BrFPb (P4/nmm, tetragonal) was studied in GGA-PBEsol, where its a-axis length equals 4.141 Å, its unit cell dimension c equals 7.551 Å, its ρ equals 7.851 g/cm³, its mean nearest-neighbor separation equals 2.746 Å and its shortest nearest-neighbor distance equals 2.537 Å. In experiments on BrFPb (P4/nmm), a = 4.19, c = 7.61 Å (E0_1 type).
Within GGA-PBE, Zn substituting for Al in AlVO4 (I-4m2) (1 in 5) is found to have an a-axis length of 3.720 Å, a unit cell dimension c of 9.332 Å, an average nearest-neighbor distance at the 6-coordinate dopant site of 2.088 Å and a change in average atomic volume of 3.231 %.
Within GGA-PBEsol, Ta-site vanadium in ordered Ta$_{0.5}$Nb$_{0.5}$C (P3m1, trigonal) (1 in every 9 substituted) is found to have an a-axis length of 3.017 Å, a unit cell dimension c of 5.696 Å, an average nearest-neighbor distance at the 6-coordinate dopant site of 2.202 Å and a change in average atomic volume of -0.986 %.
Ag$_{9}$AuIn$_{2}$ (P4/mmm, tetragonal) was studied in r²SCAN, where its a-axis length equals 4.192 Å and its unit cell dimension c equals 12.31 Å.
Al substituting for Zn in CdMg2ZnO4 (Amm2) (1 in 4) was studied in GGA-PBEsol, where its a-axis length equals 3.315 Å, its cell parameter along the b axis equals 7.915 Å, its unit cell dimension c equals 8.197 Å, its average nearest-neighbor distance at the 4-coordinate dopant site equals 1.818 Å and its change in average atomic volume equals -0.282 %.
Ge$_{3}$Pd$_{3}$TaTi$_{2}$ (Amm2, orthorhombic) was studied in r²SCAN, where its a-axis length equals 3.764 Å, its cell parameter along the b axis equals 11.34 Å, its unit cell dimension c equals 6.591 Å, its ρ equals 9.606 g/cm³, its mean nearest-neighbor separation equals 2.552 Å and its average bond length from Ge to its 9 closest atoms equals 2.629 Å.
Within GGA-PBEsol, GaF3 (R-3c) is found to have an a-axis length of 4.963 Å and a unit cell dimension c of 13.29 Å. As measured, it has a = 5, c = 12.97 Å (VF3 type).
calcite (CCaO$_{3}$) was studied in GGA-PBEsol, where its a-axis length equals 4.994 Å and its unit cell dimension c equals 16.88 Å. Experiment gives CCaO3 (R-3c) a = 4.99, c = 17.062 Å (calcite, powder, precipitated at 80 C, no additive, XRD).
C-site P (PC) in CCa$_{2}$Si$_{3}$ (R32, rhombohedral) (1 in every 4 substituted) was studied in GGA-PBE, where its a-axis length equals 8.502 Å, its unit cell dimension c equals 10.83 Å, its average nearest-neighbor distance at the 3-coordinate dopant site equals 2.431 Å and its change in average atomic volume equals 5.013 %.
Within r²SCAN, N-site Si (SiN) (site 3 of 3) in InN$_{6}$Sc$_{5}$ (P-3m1, trigonal) (16.7% Si-doped) is found to have an a-axis length of 3.230 Å, a unit cell dimension c of 17.12 Å, an average nearest-neighbor distance at the 6-coordinate dopant site of 2.812 Å and a change in average atomic volume of 10.41 %.
C$_{6}$Si$_{5}$Ti (P3m1, trigonal) was studied in GGA-PBEsol, where its a-axis length equals 3.114 Å and its unit cell dimension c equals 15.38 Å.
Pt-site In (InPt) in PtSeTe (P3m1, trigonal) (1 in every 9 substituted) was studied in GGA-PBE, where its a-axis length equals 3.961 Å, its unit cell dimension c equals 5.413 Å, its average nearest-neighbor distance at the 6-coordinate dopant site equals 2.857 Å and its change in average atomic volume equals 3.753 %.
O$_{2}$Si (Pna2$_{1}$, orthorhombic) was studied in GGA-PBEsol, where its a-axis length equals 5.105 Å, its cell parameter along the b axis equals 7.068 Å and its unit cell dimension c equals 5.059 Å.
Sn-site Ga (GaSn) in NbS$_{4}$Sn (P-3m1, trigonal) (1 in every 4 substituted) was studied in r2SCAN+D3(BJ), where its a-axis length equals 3.496 Å, its unit cell dimension c equals 11.51 Å, its average nearest-neighbor distance at the 6-coordinate dopant site equals 2.448 Å and its change in average atomic volume equals -3.590 %.
BaTiO3 (Amm2) was studied in GGA-PBE, where its a-axis length equals 3.977 Å, its cell parameter along the b axis equals 5.798 Å and its unit cell dimension c equals 5.851 Å. When it is measured, a = 3.99, b = 5.669, c = 5.682 Å (diffraction, on the paper's own axes).
Within GGA-PBEsol, a (10-10) film of Al$_{5}$GaN$_{6}$ (thickness ≈ 9 Å, indexed as {11-20} in the underlying hexagonal cell) is found to have an a-axis length of 5.025 Å, a cell parameter along the b axis of 5.410 Å, a mean nearest-neighbor separation of 1.848 Å and an out-of-plane distance between the outermost atoms of 7.917 Å.
CdGe$_{2}$Li$_{2}$Si (R3m, rhombohedral) was studied in GGA-PBE, where its a-axis length equals 4.348 Å, its unit cell dimension c equals 21.24 Å, its ρ equals 4.293 g/cm³, its mean nearest-neighbor separation equals 2.573 Å and its shortest nearest-neighbor distance equals 2.437 Å.
Within GGA-PBEsol, ordered Mg$_{0.5}$Zn$_{0.5}$O (C2/m, monoclinic) is found to have an a-axis length of 9.951 Å, a cell parameter along the b axis of 3.002 Å, a unit cell dimension c of 5.183 Å, a ρ of 5.301 g/cm³, a mean nearest-neighbor separation of 2.108 Å and a β (conventional cell) of 99.99 degrees.
Within PBE+D3(BJ), GaInSSe (P3m1, trigonal) is found to have an a-axis length of 3.811 Å, a unit cell dimension c of 16.04 Å, a ρ of 4.865 g/cm³, a mean nearest-neighbor separation of 2.508 Å and an average bond length from Ga to its 4 closest atoms of 2.493 Å.
Within rev-vdW-DF2, Nb substituting for W in WMoTe4 (P-3m1) (1 in 6) is found to have an a-axis length of 3.549 Å, a unit cell dimension c of 28.05 Å, an average nearest-neighbor distance at the 6-coordinate dopant site of 2.775 Å and a change in average atomic volume of 0.307 %.
O-site F (FO) (site 1 of 4) in MgO (R-3m, rhombohedral) (4.17% F-doped) was studied in GGA-PBEsol, where its a-axis length equals 2.990 Å, its unit cell dimension c equals 59.69 Å, its average nearest-neighbor distance at the 6-coordinate dopant site equals 2.225 Å and its change in average atomic volume equals 2.362 %.
Within GGA-PBEsol, O-site N (NO) in OZn (Imm2, orthorhombic) (-4.5% equibiaxial strain parallel to (110), N doping level 12.5%) is found to have an a-axis length of 3.078 Å, a cell parameter along the b axis of 3.367 Å, a unit cell dimension c of 4.353 Å, an average nearest-neighbor distance at the 4-coordinate dopant site of 1.908 Å and a change in average atomic volume of -0.080 %.
Within GGA-PBEsol, Ge-site Bi (BiGe) in GeN$_{4}$Si$_{2}$ (Imma, orthorhombic) (1 in every 4 substituted) is found to have an a-axis length of 5.681 Å, a cell parameter along the b axis of 5.718 Å, a unit cell dimension c of 8.042 Å, an average nearest-neighbor distance at the 6-coordinate dopant site of 2.183 Å and a change in average atomic volume of 5.455 %.
Within r²SCAN, O$_{9}$Pb$_{3}$Ti$_{2}$Zr (Pm, monoclinic) is found to have an a-axis length of 5.839 Å, a cell parameter along the b axis of 3.981 Å, a unit cell dimension c of 8.983 Å, a ρ of 7.841 g/cm³, a mean nearest-neighbor separation of 2.026 Å and a β (conventional cell) of 104.9 degrees.